* NaInBr₄ (sodium indium bromide) (R3̄m): rev-vdW-DF2 volume 29.7 Å³ per atom [observed: NaInBr4 (P212121): volume 32.80 Å³/atom (diffraction)]
* Ga₂AlSb₃ (gallium aluminum antimonide) (Imm2), -2% strain applied along the [100] axis: PET-OMat-S (machine-learned potential) volume 29.8 Å³ per atom
* epsilon-tantalum nitride (P6̄2m): DFT-PBEsol volume 11.2 Å³ per atom [observed: volume 11.34 Å³/atom (diffraction)]
* TiMo2NbO8 (C2/m): PET-OMat-S (machine-learned potential) (remark: not the ground state) volume 12.0 Å³ per atom
* BaCoCuO₅Y (P4mm), +2% strain applied along the [100] axis: CHGNet 0.3.0 (machine-learned potential) volume 13.2 Å³ per atom
* Zn6S3SeTe2 (P3m1), -0.8% biaxial strain in the (0001) plane: MACE-MPA-0+D3(BJ) (machine-learned potential) volume 22.6 Å³ per atom
* intermetallic LaY₃Pt₄Bi₄ (Cm), +2.4% (001) biaxial strain: PET-OMAD-S (machine-learned potential) volume 25.9 Å³ per atom
* intermetallic ZrTi₂ (I4/mmm): DFT-PBE volume 19.3 Å³ per atom
* Ru2GeSi (Pmn21), +1% biaxial strain in the (001) plane: DFT-PBEsol volume 14.0 Å³ per atom
* ordered InTe₀.₅Se₀.₅ (R3m): vdW-DF-C09 volume 32.4 Å³ per atom
* intermetallic MnFePtCo₅ (Pmmm): MACE-MPA-0 (machine-learned potential) volume 12.1 Å³ per atom
* Rb2SiF6 (Fm-3m): DFT-PBEsol volume 16.5 Å³ per atom
* Ba₂ZrSnO₆ (barium zirconium tin oxide) (Fm3̄m): DFT-PBE volume 14.8 Å³ per atom
* Ti₄CoNi₃Si₄ (titanium cobalt nickel silicide) (Pm), +2% (001) biaxial strain: DFT-PBE volume 13.5 Å³ per atom
* CaAl₂SnO₆ (calcium aluminum tin oxide) (R32), under 5 GPa pressure: DFT-PBEsol volume 9.8 Å³ per atom
* wurtzite GaN (P63mc), +1% biaxial strain in the (0001) plane: AM05 volume 11.7 Å³ per atom [observed: unstrained GaN (P63mc): volume 11.52 Å³/atom (diffraction)]
* intermetallic PtAu₃Bi₂Sn₂ (P3m1), under 2 GPa pressure: SevenNet-l3i5 (machine-learned potential) volume 23.9 Å³ per atom
* As₂Ga₂In₃P₃ (R3m), under 1 GPa pressure: DFT-PBE volume 25.2 Å³ per atom
* Sc₂AlN₃ (scandium aluminum nitride) (C2/c): MACE-MPA-0 (machine-learned potential) volume 10.5 Å³ per atom
* intermetallic NbRu₂Al (Fm3̄m): DFT-PBE volume 14.8 Å³ per atom [observed: volume 14.43 Å³/atom (diffraction)]
* ordered W₀.₅Mo₀.₅O₃ (P4mm), -1.6% (001) biaxial strain: PET-OMat-S (machine-learned potential) volume 14.1 Å³ per atom
* ordered In₀.₆₂₅Al₀.₃₇₅N (P3m1): DFT-r2SCAN volume 13.6 Å³ per atom
* BaSrHf2O6 (P4/mmm), +1% uniaxial strain along [001]: DFT-r2SCAN volume 14.2 Å³ per atom
* intermetallic Li₂AuSn (F4̄3m): optB88-vdW volume 17.7 Å³ per atom [observed: volume 16.68 Å³/atom (diffraction)]
* intermetallic Fe₁₄CoNi (Cmmm), -1% (001) biaxial strain: EAM (force field) volume 11.5 Å³ per atom
* BaSrTi₂O₆ (BST50) (Imm2), +1.5% (001) biaxial strain: rigid-ion Morse (force field) (remark: doubtful) volume 12.7 Å³ per atom
* hexagonal delafossite CuO₂Sc, +2.4% (101̄0) biaxial strain: DFT-r2SCAN volume 13.1 Å³ per atom [observed: unstrained CuO2Sc (P63/mmc): volume 12.78 Å³/atom (11 K, diffraction)]
* ordered Ta₀.₄Nb₀.₆N (C2/m), under 2 GPa pressure: DFT-PBEsol volume 10.5 Å³ per atom
* β-Si3N4 (P63/m), started as P63: DFT-PBE volume 10.6 Å³ per atom [observed: volume 10.39 Å³/atom (150 K, diffraction)]
* In2CuCl3 (P-3m1): DFT-PBEsol volume 22.5 Å³ per atom
* Sc₃TiN₄ (scandium titanium nitride) (Pm3̄m): DFT-r2SCAN volume 10.8 Å³ per atom
* Ti2GeO6 (C2): rigid-ion Morse (force field) (remark: doubtful) volume 18.5 Å³ per atom